Simulation summary

O4 Ta1 Y1 [I-4m2] / DFT-PBE / formation energy from the elements: -3.2 eV/atom; vs observed: O4 Ta1 Y1 (M' monoclinic, P2/c): formation enthalpy = -2067 kJ/mol (powder, 298 K, oxide melt solution calorimetry with literature oxide enthalpies)
Ag3 In1 [C2/m] / PET-OMat-S (machine-learned potential) / formation energy from the elements: 0.0 eV/atom
BiSbSe3 [R3m], sheet, 1 layer / HSEsol (remark: doubtful) / EA: 4.9 eV
Al4 In1 Sb5(11-20) slab [R3m], 4.5 Å thick / revPBE / ionization energy: 4.8 eV
Ge-III(001) slab, H-terminated 9.0 Å slab / hybrid DFT (HSE06) / calculated direct gap Eg,dir: 1.940 eV
Bi1 S3 Sb3 Te3 [Cm], isolated sheet, number of layers: 2 / DFT (LDA) / calculated direct gap Eg,dir: 0.307 eV
As1 In5 P4(100) slab [Imm2], 8.5 Å thick / DFT-PBE / ionization energy: 5.2 eV
B20 PtAl [P213], Ga substituting for Al, 25% Ga / DFT (r2SCAN) (remark: doubtful) / density of states N(E) averaged over approximately EF ± 0.4 eV: 0.171 states/eV per atom
Ir1 O8 Ru3 [Pmmm], chromium-for-ruthenium substitution (Cr_Ru) (site 1 of 3), sublattice concentration 1/6 / DFT-PBE / a: 3.119 angstrom / lattice parameter b: 6.390 angstrom / c lattice constant: 6.394 angstrom / average bond length at the dopant site (6 nearest neighbors): 1.954 angstrom / change in average atomic volume: -0.998 %
Al1 As6 Ga5 [P31m] / GFN1-xTB (tight binding) / maximum zone-centre vibrational frequency of the computational cell: 315.5 cm^-1 / formation energy referenced to the P63mc phases of GaAs and AlAs: -16.17 meV/atom
Ag1 Bi1 O2(010) slab [C2/m], 5.3 Å thick / hybrid DFT (HSE06) / calculated direct gap Eg,dir: 2.193 eV
Ba1 O6 Sr1 Ti2 [R3m], neutral strontium self-interstitial (Srᵢ), relative to the pure elements, supercell of 30 atoms / DFT-PBE / energy of formation: 4.3 eV
3C-SiC(110) slab [F-43m], H-terminated 6.2 Å slab / r2SCAN+D4 / calculated direct gap Eg,dir: 2.853 eV; vs observed: bulk SiC (3C, F-43m): smallest direct gap = 6.0 eV (298 K)
Co1 Cu1(100) slab [C2/m], 8.1 Å thick / DFT-PBEsol / density of states N(E) averaged over approximately EF ± 0.2 eV: 0.964 states/eV per atom / spin polarization P close to the Fermi level: -61.59 % / maximum site-projected spin moment: 1.635 μ_B
Al1 Ga1 O3 [R3m], isolated sheet, number of layers: 3 / HSE06+D3(BJ) (remark: doubtful) / vacuum work function: 9.4 eV
Ga2 Te5 [I4/m], neutral tellurium vacancy (V_Te) (3-fold site), supercell size: 28 atoms, chemical potential limit: Te-rich / DFT-PBEsol / energy of formation: 1.9 eV
Ga1 In1 P1 Sb1(11-20) slab [R3m], 6.4 Å thick / PET-OMat-S (machine-learned potential) / surface energy γ: 0.5 J/m2
C3 Ta3 Ti1(11-20) slab [R3m], 4.6 Å thick / PET-MAD-S 1.6 (machine-learned potential) / surface energy γ: 3.7 J/m2
zinc-blende BeS(110) slab [F-43m], 5.2 Å thick / HSE06@PBE / ionization energy: 7.2 eV
Al2 Ni1 Ru1 [P4/mmm] / DFT-PBEsol / a: 2.971 angstrom / c lattice constant: 5.675 angstrom / ρ_calc: 7.086 g cm⁻³ / mean nearest-neighbour distance: 2.533 angstrom / minimum nearest-neighbour distance: 2.532 angstrom
ZrNCl [R-3m], sheet, 2 layers / r2SCAN+D3(BJ) / me*: 0.54 m₀
Fe4Co [C2/c], (001) surface, 6.6 Å film / DFT-PBEsol (remark: doubtful) / vacuum work function: 4.6 eV
wulfenite (PbMoO4) [I41/a] / PET-OMAD-S (machine-learned potential) / volume: 15 Å³/atom; vs observed: volume = 14.88 Å³/atom (diffraction)
C15b HfNi₅, gold-for-nickel substitution (Au_Ni) (16-fold site), sublattice concentration 1/20 / DFT-PBEsol / substitutional energy: -0.7 eV